boron nitride (space group F4̄3m)
functional: HSE06
calculated lowest direct band-gap energy E_dir: 10.52 eV
observed: BN (hexagonal (layered), P63/mmc): smallest direct gap = 6.42 eV (film, 300 K, photocurrent excitation spectroscopy)

ZrTa2WC4 (space group Cmmm)
functional: PW91
density of states within about 0.2 eV of the Fermi energy: 0.307 states/eV per atom

Al₃IrRu₄NbTi (space group Amm2), -2.25% biaxial strain in the (100) plane, other dimensions held
functional: PBEsol
remark: doubtful
density of states within about 0.2 eV of the Fermi energy: 0.389 states/eV per atom

cubic cadmium fluoride
functional: PBE
mh* (harmonic average over directions): 2.744 m_e

hafnium germanate (space group Cmmm)
functional: PBEsol
mh* (harmonic average over directions): 1.650 m_e
Voigt–Reuss–Hill shear modulus: 115.8 GPa
Young's modulus E in the Hill approximation: 297.1 GPa
νH: 0.283
longitudinal wave velocity of the polycrystalline aggregate: 6.922 km s⁻¹

Mo₆Ti (space group Fmmm), -2.4% biaxial strain in the (010) plane
functional: PBEsol
density of states within about 0.2 eV of the Fermi energy: 0.690 states/eV per atom
mean in-plane stress σ∥ (positive = tensile): -10.75 GPa

VCdLa₂O₆ (space group P2₁/c)
functional: r²SCAN
highest spin moment of any atom: 0.970 Bohr magnetons

GaIn₂BiO₆ (space group R3)
functional: SevenNet-0 (machine-learned potential)
enthalpy of formation: -1.52 eV atom⁻¹

Co₉SmMg₂ (space group P6₃/mmc)
functional: PBE
volume per atom: 13.7 Å³ per atom

FeMn₂Te₃ (space group R3̄c)
functional: PET-OMat-S (machine-learned potential)
lowest zone-center optical phonon frequency (negative if imaginary): 69.62 cm^-1

CdBaOSe (space group Pm), on the lattice of BaHgOSe
functional: PBE
electron band mass: 0.26 m_e

AlSi₂TaO₈ (space group I4̄m2), on the lattice of ScSi2TaO8
functional: LDA
average nearest-neighbor distance: 1.706 angstrom
mean bond length between the Al site and its 8 nearest neighbours: 2.137 angstrom

Ge₅C₃ (space group Amm2), at 5 GPa
functional: HSE06
calculated VBM–CBM gap: 0.00 eV

Mn6IrPd (space group P-6m2), +1.6% uniaxial strain along [0001]
functional: r²SCAN
density of states within about 0.2 eV of the Fermi energy: 0.785 states/eV per atom

Al₅YN₆ (space group P3̄m1)
functional: rSCAN
remark: doubtful: it includes the strain energy of another functional's geometry
enthalpy of formation: -1.36 eV atom⁻¹

Ti₄H₅ (space group P4̄2m), -1.5% biaxial strain in the (001) plane
functional: PBE
calculated VBM–CBM gap: 0.00 eV